Within BLYP, LaCoIrGe2 (I-4m2, No. 119) is found to have a density of states within about 0.2 eV of the Fermi level of 0.722 states/eV per atom. Within r2SCAN, nickel monoaluminide (NiAl) (P2_13, No. 198) is found to have a density of states within about 0.2 eV of the Fermi level of 0.335 states/eV per atom, a shear modulus (Hill average) of 91.29 GPa, a Young's modulus (Hill average) of 232.2 GPa, an elastic constant C11 of 311.7 GPa, an elastic constant C12 of 98.70 GPa and an elastic constant C44 of 82.35 GPa. Measurements on NiAl (Pm-3m) find a Young's modulus of 184 GPa (single crystal, aggregate average of measured single-crystal constants). Measurements on NiAl (B2, Pm-3m) find a shear modulus of 71.5 GPa (298 K).